Computed values

GaAl3Pt4Ge4 (P-43m) was studied in DFT-PBEsol, where its atomic volume equals 17.4 Å³/atom.

alpha-vanadium(V) oxide (Pmmn) was studied in DFT-PBEsol, where its atomic volume equals 12.7 Å³/atom. When it is measured, the volume is 12.65 Å³/atom (diffraction).

Within WC, MgCa3Se4 (Pm-3m) is found to have an atomic volume of 24.2 Å³/atom.

Sn3CdSSe3 (R3m) was studied in DFT-PBEsol, where its atomic volume equals 24.7 Å³/atom.

Within PET-OMat-S (machine-learned potential), AlZrSe (P4/nmm) is found to have an atomic volume of 20.0 Å³/atom.

Within DFT-HSE06, Ca2Ga3Zn (Cm) is found to have an atomic volume of 21.3 Å³/atom.

VSrF6 (R-3m) was studied in r²SCAN-L, where its atomic volume equals 12.6 Å³/atom.

GePb2Te3 (P-3m1) (at 6 GPa) was studied in PET-OMAD-S (machine-learned potential), where its atomic volume equals 27.6 Å³/atom.

Within DFT-r2SCAN, AgPd2W (P4/mmm) (-0.75% biaxial strain in the (001) plane) is found to have an atomic volume of 15.4 Å³/atom.

Within PET-MAD-S 1.6 (machine-learned potential), Al3Sc5N8 (P4mm) is found to have an atomic volume of 10.3 Å³/atom.

PdIn2SnBi (P3m1) was studied in DFT-PBEsol, where its atomic volume equals 25.5 Å³/atom.

Within DFT (LDA), YZrSn4 (F-43m) is found to have an atomic volume of 24.3 Å³/atom.

Within DFT-HSE06, VTaCu6S8 (P-4m2) is found to have an atomic volume of 20.9 Å³/atom.

Within DFT-r2SCAN, LiAgB2S4 (I-4) is found to have an atomic volume of 15.5 Å³/atom.

BaSi2 (P4332) (+2.4% biaxial strain in the (001) plane) was studied in SOGGA, where its atomic volume equals 24.9 Å³/atom. In the lab, unstrained BaSi2 (P-3m1) shows a volume of 25.20 Å³/atom (diffraction).

Within DFT (LDA), TiHfSe2Te2 (P3m1) (+1% biaxial strain in the (0001) plane) is found to have an atomic volume of 24.3 Å³/atom.

NbCoNiAl (F-43m) (+2% uniaxial strain along [111]) was studied in DFT-PBEsol, where its atomic volume equals 12.9 Å³/atom.

Within PET-OMAD-S (machine-learned potential), hafnium silicate (HfSiO4) (I4_1/amd) (at 5 GPa) is found to have an atomic volume of 10.5 Å³/atom. In experiments on HfSiO4 (I41/amd) at ambient pressure, the volume is 10.73 Å³/atom (diffraction).

Within DFT-PBEsol, Sn2CaSe3 (P-3m1) is found to have an atomic volume of 26.5 Å³/atom.

Within MACE-MPA-0 (machine-learned potential), HfLaBa2O6 (C2/m) is found to have an atomic volume of 17.1 Å³/atom.

Within PET-OMat-S (machine-learned potential), Mg2SeTe (I-42d) (-1.5% biaxial strain in the (100) plane) is found to have an atomic volume of 30.2 Å³/atom.

Within MACE-MPA-0 (machine-learned potential), karelianite (vanadium(III) oxide) is found to have an atomic volume of 10.7 Å³/atom. In the lab, V2O3 (R-3c) shows a volume of 9.91 Å³/atom (diffraction).

Within PET-OMAD-S (machine-learned potential), PtCoSi4 (P4/mmm) is found to have an atomic volume of 14.0 Å³/atom.

ScY2MgAs (P4/mmm) was studied in DFT-PBEsol, where its atomic volume equals 29.1 Å³/atom.